First-principles data

| crystal | symmetry | case | experimental value | method | remark | result |
|---|---|---|---|---|---|---|
| NiAs-type CoS | P63/mmc | (10-10) surface, 5.7 Å film | - | HSE06 hybrid DFT | - | electronic DOS in a window of about ±0.2 eV centered on the Fermi energy 0.282 states/eV per atom |
| MgTi₅N₆ (magnesium titanium nitride) | C2/m | (010) surface plane, film 4.5 angstroms in thickness | - | HSE06 hybrid DFT | - | vacuum work function 3.41 eV |
| Nb₈Mo intermetallic | - | (110) slab, around 14 angstroms thick, outermost niobium swapped out for titanium | - | DFT (PBEsol) | - | mean nearest-neighbor separation 2.706 Å; thickness between the outermost atoms 11.25 Å; first-neighbor distance from a substitutional site to the film's host atoms 2.580 Å |
| Sr₆Sb₃O₂ | - | (101) slab, film thickness ~15 Å, plane indexed on the ordered lattice, S replacing the outermost O atoms | - | vdW-DF2 | doubtful | vacuum work function 3.21 eV |
| V₈O (vanadium oxide) | P4₂/mnm | - | - | DFT (PBEsol) | - | ΔHf -0.52 eV/atom |
| CaBi2S4 | R-3m | sheet, 2 layers | - | SevenNet-0+D3(BJ) (machine-learned potential) | - | cleavage energy Ecl 0.34 J/m^2 |
| Pt₂Sn₂SSe₇ | P1 | neutral Pt monovacancy (next to 6 Se), 36 atoms per supercell | - | HSE06 hybrid DFT | - | computed maximum gap around the Fermi energy 1.012 eV; computed E_gap (HOMO-LUMO) 1.012 eV |
| ScPt₅Pd₂ intermetallic | C2/m | Ni replacing Pt (next to 8 Pt and 4 Sc), 1 in every 20 substituted | - | HSE06 hybrid DFT | - | electronic DOS in a window of about ±0.4 eV centered on the Fermi energy 0.524 states/eV per atom; spin polarization around the Fermi energy -15.67 %; total magnetic moment per cell 5.631 Bohr magnetons; maximum local spin moment 1.329 Bohr magnetons |
| Li4MgZnCd2As4 | I-42m | - | - | PET-MAD-S 1.6 (machine-learned potential) | - | transverse acoustic velocity vT in polycrystalline form 2.870 km s⁻¹; ΘD (elastic) 351.4 K |
| Ca₂PN₃(001) surface | Cmce | film 5.6 angstroms in thickness | - | HISS | - | computed band gap 3.63 eV |
| AuInSn intermetallic | P6₃mc | neutral Sn monovacancy, 24 atoms per supercell | - | r2SCAN meta-GGA | - | electronic DOS in a window of about ±0.4 eV centered on the Fermi energy 0.408 states/eV per atom |
| MgCuSb (magnesium copper antimonide) | P6₃mc | (101̄0) surface plane, film 11.2 angstroms in thickness | - | HSE06 hybrid DFT | doubtful: it includes the strain energy of another functional's geometry | surface energy per unit area 0.87 J/m^2 |
| Pt₇Ge (platinum germanide) | Fm3̄m | neutral Ge on the Pt site (next to 12 Pt), 32 atoms per supercell | - | DFT (PBEsol) | - | electronic DOS in a window of about ±0.4 eV centered on the Fermi energy 0.860 states/eV per atom |
| CuGaBr₄ (copper gallium bromide) | I4̄ | Cl replacing Br, 1 in every 20 substituted | - | DFT-LDA | - | computed maximum gap around the Fermi energy 1.594 eV; computed E_gap (HOMO-LUMO) 1.594 eV |
| ScCo₆Ge₆ (scandium cobalt germanide) | P6/mmm | (101̄1) surface plane, film 11.3 angstroms in thickness | - | r²SCAN+rVV10 | doubtful: it includes the strain energy of another functional's geometry | surface energy per unit area 1.99 J/m^2 |
| Pd₂CuSn₄ intermetallic | R3̄m | - | - | DFT (PBEsol) | - | bulk modulus K 96 GPa |
| titanium disulphide | C2/m | 2D sheet, 2-layer-thick film | TiS2 (P-3m1): band gap = 1.0 eV (film, 1 layer, ARPES) | r²SCAN-L | - | computed band gap 0.17 eV |
| VB | Pnma | - | VB (Cmcm): density = 5.6 g/cm³ | r2SCAN meta-GGA | - | a-axis length 5.648 Å; cell length b 2.966 Å; length of lattice vector c 4.295 Å; theoretical density 5.700 g/cm^3; mean nearest-neighbor separation 2.006 Å; minimum atomic pair distance r_min 1.791 Å |
| FeCu₂Al₄ intermetallic | I4/mmm | (101) surface plane, film 3.8 angstroms in thickness | - | r2SCAN meta-GGA | - | mean nearest-neighbor separation 2.438 Å; slab thickness between the outermost nuclei 2.616 Å; minimum atomic pair distance r_min 2.420 Å |
| Ti₄Bi₃Sb (titanium bismuth antimonide) | R3 | - | - | DFT-LDA | doubtful: it includes the strain energy of another functional's geometry | energy of mixing ΔE_mix (reference states: TiBi and TiSb, both in space group P213) 6.250 meV/atom |
| Cs₂BaSn₂S₄ (cesium barium tin sulfide) | C2/m | (010) surface plane, film 4.1 angstroms in thickness | - | DFT (PBEsol) | - | electron affinity 2.63 eV |
| Ru5Ir6Co | Immm | - | - | r2SCAN meta-GGA | - | electronic DOS in a window of about ±0.4 eV centered on the Fermi energy 0.922 states/eV per atom; spin polarization around the Fermi energy -6.85 %; maximum local spin moment 1.915 Bohr magnetons |
| Si2Te3 | P-31m | sheet, 2 layers | - | HSE06 hybrid DFT | - | vacuum work function 4.82 eV |
| LiBa₂AlS₄ (lithium barium aluminum sulfide) | P2₁/m | - | - | HSE06 hybrid DFT | - | computed band gap 3.21 eV |